crystal, symmetry, functional, bulk modulus [GPa], measured
AlPb3, Pm-3m, DFT (PBEsol), 48, -
SnGeSi₄O₁₂, C2, rigid-ion Morse (force field), 30, -
Al, Fm-3m, DFT (PBE), 77, "bulk modulus = 75.9 GPa (single crystal, from literature single-crystal elastic constants)"
Mn₃Au₃Sn₂, Amm2, MACE-MPA-0 (machine-learned potential), 73, -
Al3Cu, Pm-3m, PET-OMat-S (machine-learned potential), 106, -
Fe3CuCo4Mn4Ni4, I4mm, PET-OMat-S (machine-learned potential), 159, -
Li4AlTaO6, Amm2, DFT (PBEsol), 87, -
Li₃AlGa₂O₆, C2/m, MACE-MPA-0 (machine-learned potential), 138, -